RhAuO2 [R-3m, no. 166] (+3.6% shear strain between [1-100] and [0001]) was studied in SCAN0, where its calculated band gap equals 2.6 eV. Within SG4, Sn4Mg2S3Se3 [C2/m] (at 6 GPa) is found to have a mean density of states in a window of roughly ±0.4 eV centred on EF of 0.088 states/eV per atom. MoSi2-type Ti2Pd [I4/mmm] (+0.5% uniaxial strain along [001]) was studied in r2SCAN, where its unit-cell edge length a equals 3.098 Å, its c-axis length equals 9.996 Å, its volumetric mass density equals 7.000 g/cm³, its nearest-neighbor distance averaged over all atoms equals 2.736 Å, its smallest first-neighbour distance of palladium equals 2.736 Å and its d_max from Pd to its first coordination shell equals 2.736 Å. In experiments on unstrained Ti2Pd (C11b, I4/mmm), a = 3.09, c = 10.04 Å. Within DD-r2SCANH, CH7N7O4 [Pc, no. 7] is found to have a calculated Eg (direct) of 6.038 eV. Pd4Zn5 [I4/mmm] was studied in PBEsol, where its volume equals 14 Å3/atom. Within HSE06, ordered Hf0.5Zr0.25Ti0.25O2 [C2/m, no. 12] is found to have a volume of 12 Å3/atom. Within r2SCAN, BaB6 [Pm-3m, no. 221] is found to have a polycrystalline longitudinal elastic wave velocity vl of 8.804 km/s, a shear sound speed (polycrystalline) of 5.670 km/s and a Debye temperature from elastic wave velocities of 830.6 K. In experiments on it, the Debye temperature is 824 K. Within MACE-MPA-0 (machine-learned potential), HfGeO4 [Cm, no. 8] is found to have a volume of 13 Å3/atom. When HfGeO4 (I41/a) is measured, the volume is 10.34 Å³/atom (diffraction). Al4CoIr2 [P4/mmm, no. 123] was studied in r2SCAN+rVV10, where its formation energy from the elements equals -0.8 eV/atom. Within r2SCAN, CoYCa [Cmcm, no. 63] (spins alternating (100) planes) is found to have a volumetric mass density of 3.672 g/cm³ and a nearest-neighbor distance averaged over all atoms of 2.884 Å. orthorhombic SnTi3 (-1.5% biaxial strain in the (001) plane) was studied in LDA, where its calculated band gap equals 0.0 eV. chalcopyrite AlCuSe2 (+1% uniaxial strain along [001]) was studied in r2SCAN0 (remark: doubtful: the differences between the cells may be largely numerical noise or rounding), where its calculated Eg (direct) equals 3.266 eV. As measured, unstrained AlCuSe2 (chalcopyrite, I-42d) has a band gap of 2.67 eV (298 K). Au3LuAs2 [C2/m, no. 12] (at 10 GPa) was studied in SG4, where its mean density of states in a window of roughly ±0.4 eV centred on EF equals 0.231 states/eV per atom. Within HSE06, VAu4 [C2/m] (+2% biaxial strain in the (100) plane) is found to have a magnetic moment per atom of 0.0 μ_B/atom. Experiment gives unstrained VAu4 (Ni4Mo type, I4/m) a saturation moment per atom of 0.184 μB. Within GFN1-xTB (tight binding), AlGa2PAs2 [P3m1, no. 156] is found to have a Voigt–Reuss–Hill shear modulus of 32.34 GPa, a modulus of elasticity (Hill average) of 82.46 GPa, an elastic tensor component C11 of 111.1 GPa, an elastic tensor component C12 of 40.29 GPa, an elastic tensor component C13 of 32.79 GPa and an elastic tensor component C33 of 115.5 GPa. Within MACE-MPA-0 (machine-learned potential), γ-TiAl [P4/mmm] (-1% uniaxial strain along [001]) is found to have a volume of 16 Å3/atom. Within PET-OMat-S (machine-learned potential), NiCo7Nb3Ti [R3m, no. 160] is found to have an elastic tensor component C44 of 100.6 GPa, a Poisson's ratio νH in the Hill approximation of 0.265, a polycrystalline longitudinal elastic wave velocity vl of 6.204 km/s, a shear sound speed (polycrystalline) of 3.508 km/s and a Debye temperature from elastic wave velocities of 499.3 K. Within LDA, SnPb4Se3Te2 [R-3m, no. 166] (remark: doubtful: the gap is so narrow that the bands may be inverted) is found to have an effective mass of electrons of 0.10 m0. GaPdBr6 [P-1, no. 2] was studied in PBEsol+DMFT, where its largest persistent d-electron local moment in the paramagnet equals 0.385 μ_B and its maximum short-time (τ = 0) d-shell moment equals 1.003 μ_B. Within r2SCAN, Tl3GaAlSb5 [Imm2] (-0.8% biaxial strain in the (010) plane) is found to have a unit-cell edge length a of 4.528 Å, a lattice parameter b of 4.592 Å, a c-axis length of 32.27 Å, a volumetric mass density of 6.528 g/cm³, a nearest-neighbor distance averaged over all atoms of 2.760 Å and a smallest first-neighbour distance of gallium of 2.692 Å. Within BEEF-vdW, ZrMo3Se2Te6 [P3m1] is found to have a volume of 27 Å3/atom. Within PBEsol, Sc2Fe2CSn2 [C2/m, no. 12] (spins ferromagnetic) is found to have a magnetic moment per atom of 0.3 μ_B/atom. BaRhTeO6 [P312] was studied in MACE-MPA-0 (machine-learned potential), where its bulk modulus B0 equals 86 GPa. Within MACE-MPA-0+D3(BJ) (machine-learned potential), SOBr2 [P21/m, no. 11] is found to have a formation energy from the elements of -0.7 eV/atom. CuLi3Ir8Ge4 [I4/mmm, no. 139] was studied in PBEsol, where its bulk modulus B0 equals 206 GPa. Within r2SCAN, ordered In0.5Ga0.5BN2 [P1, no. 1] is found to have a mh* (harmonic average over directions) of 0.518 m0. Hg6S5Te [R3, no. 146] was studied in PBEsol, where its volume equals 27 Å3/atom. Within r2SCAN, HfInAlMgO6 [R3, no. 146] is found to have a bulk modulus B0 of 190 GPa. Within OFR2, ordered NbCo2Al0.5Ga0.5 [I-4m2, no. 119] is found to have a mean density of states in a window of roughly ±0.4 eV centred on EF of 0.734 states/eV per atom. Pd3Ni4 [I4/mmm, no. 139] (on the lattice of Ni4Ag3) was studied in LDA, where its magnetic moment per atom equals 0.5 μ_B/atom. Within PBE0, TiHfSr3O7 [I4mm, no. 107] is found to have a calculated band gap of 4.0 eV. Within MS2, rhombohedral GeTe is found to have a calculated Eg (direct) of 0.728 eV.